DFT (r2SCAN) predicts that Ni2RhZn2 (space group C2/m, monoclinic) has a formation energy of -0.2 eV/atom.

In experiments on AuSe (C2/m), the formation enthalpy is -8.36 kJ/mol (with 3–5% of the gold replaced by silver, at 298 K, by solid-state galvanic cells). r²SCAN+D4 predicts that gold monoselenide (space group Fmmm, orthorhombic) has a formation energy of -0.1 eV/atom.

DFT (r2SCAN) gives LaRu2BeGa2 (space group P4/mmm) a formation energy of -0.5 eV/atom.

DFT (r2SCAN) predicts that LaNi2Sb2 (space group P4/nmm, tetragonal) has a formation energy of -0.7 eV/atom.

DFT (r2SCAN) gives Ru2RhP2 (space group P-3m1, trigonal) a formation energy of -0.7 eV/atom.

DFT (r2SCAN) gives Pt6Sn2P (space group P-62m, hexagonal) a formation energy of -0.3 eV/atom.

r²SCAN+rVV10 gives TlZnBr3 (space group P212121, orthorhombic) a formation energy of -1.0 eV/atom.

DFT (r2SCAN) gives CsPt2Sn2 (space group P-3m1, trigonal) a formation energy of -0.3 eV/atom.

DFT (r2SCAN) gives NpAsS (space group P21/m, monoclinic) a formation energy of -1.6 eV/atom.

DFT (r2SCAN) predicts that hexagonal lithium cadmium borate has a formation energy of -2.1 eV/atom.

DFT (r2SCAN) predicts that Zn2Ti4N3 (space group P-3m1, trigonal) has a formation energy of -1.3 eV/atom.

DFT (r2SCAN) gives palladium diphosphide (space group C2/c, monoclinic) a formation energy of -0.5 eV/atom.

In the lab, GaAsO4 (P3121) shows a formation enthalpy of -240.6 kcal/mol (298 K). r²SCAN+rVV10 gives gallium arsenate (space group P-421m, tetragonal) a formation energy of -1.7 eV/atom.

DFT (r2SCAN) predicts that TbNi4In (space group F-43m, cubic) has a formation energy of -0.4 eV/atom.

DFT (r2SCAN) gives potassium silanide (space group R3m, rhombohedral) a formation energy of -0.2 eV/atom.

DFT (r2SCAN) gives Pt6In2Ga2B (space group R-3m, rhombohedral) a formation energy of -0.5 eV/atom.

DFT (r2SCAN) gives Hf3NbN5 (space group Cm, monoclinic) a formation energy of -1.7 eV/atom.

DFT (r2SCAN) predicts that YTaC2 (space group Pnma, orthorhombic) has a formation energy of -0.6 eV/atom.

DFT (r2SCAN) predicts that Tc4NiC2 (space group C2/m) has a formation energy of 0.1 eV/atom.

DFT (r2SCAN) predicts that thallium formate (space group Pnna, orthorhombic) has a formation energy of -0.9 eV/atom.

r²SCAN+rVV10 gives YScAu2 (space group Fm-3m, cubic) a formation energy of -0.8 eV/atom.

DFT-PBE gives LaRhS (space group P213, cubic) a formation energy of -1.3 eV/atom.

DFT (r2SCAN) predicts that lithium indium tungstate (space group C2/c, monoclinic) has a formation energy of -2.3 eV/atom.

DFT (r2SCAN) gives YZr4Si3 (space group Ama2) (no spin) a formation energy of -0.8 eV/atom.

DFT (r2SCAN) predicts that Li3GaGeO5 (space group C2/m, monoclinic) has a formation energy of -2.1 eV/atom.

DFT (r2SCAN) gives YPd2Ga (space group Pnma, orthorhombic) a formation energy of -0.9 eV/atom.

As measured, MnI2 (P-3m1) has a formation enthalpy of -242.7 kJ/mol (298 K). r²SCAN+rVV10 gives CdI2-type manganese(II) iodide a formation energy of -0.8 eV/atom.

DFT (r2SCAN) predicts that CsAu(IO3)4 (space group I-4, tetragonal) has a formation energy of -0.4 eV/atom.

r²SCAN+rVV10 predicts that 1T-LiTiS2 (space group P-3m1) has a formation energy of -1.7 eV/atom.

r²SCAN+rVV10 gives half-Heusler LuPdSb a formation energy of -1.2 eV/atom.

DFT-PBE gives LaIrSn (space group P-62m, hexagonal) a formation energy of -0.8 eV/atom.

DFT (r2SCAN) gives ReAlSi (space group P4/nmm, tetragonal) a formation energy of -0.5 eV/atom.